Computed values

compound, symmetry, system, method, remark, result, experiment
tetragonal Cl1 Ni2 P1, P4mm, -, DFT-r2SCAN, doubtful: it includes the strain energy of another functional's geometry, formation energy per atom -0.2 eV/atom, -
tetragonal ordered Hg₀.₅Zn₀.₅Al₃, P4/mmm, +1.2% biaxial strain in the (110) plane, PET-OMat-S (machine-learned potential), -, mean atomic volume 18 A^3/atom, -
β-antimony tritelluride, C2/m, -, DFT (LDA), -, mean atomic volume 31 A^3/atom, "Sb2Te3 (R-3m): volume 31.97 Å³/atom (302 K, diffraction)"
YScAlN3, Cm, -, PET-OMAD-S (machine-learned potential), -, bulk elastic modulus 194 GPa, -
Co4N, P-43m, -, DFT-r2SCAN, -, N(E) within ~0.2 eV of E_F 0.895 states/eV per atom; spin polarisation in the vicinity of the Fermi level -63.39 %; maximum local spin moment 1.380 Bohr magnetons, "Co4N (Pm-3m): ordered moment 1.75 μB (film, for Co, 17 K, polarised neutron reflectivity at 0.5 T)"
orthorhombic B2 Mg1 Ni2 O6, Pnnm, -, DFT-r2SCAN, -, maximum local spin moment 1.700 Bohr magnetons, -
MgCl₂ (anhydrous magnesium chloride), -, nanosheet, rSCAN, -, ionisation energy 8.7 eV, -
CdI2-type hafnium(IV) selenide, -, -1% uniaxial strain along [11-20], DFT (LDA), without LO-TO splitting, highest optical phonon frequency at Γ 221 cm-1, -